Benchmark for Zr5Re24 (I-43m)

Band gap. Calculations give 0.00 eV with r²SCAN. Measurements give 0 eV (α-Mn type (χ phase), a metal, no gap).

Volume. Calculations give 15.93 Å³/atom with r²SCAN. In the lab it is 15.47 Å³/atom (diffraction).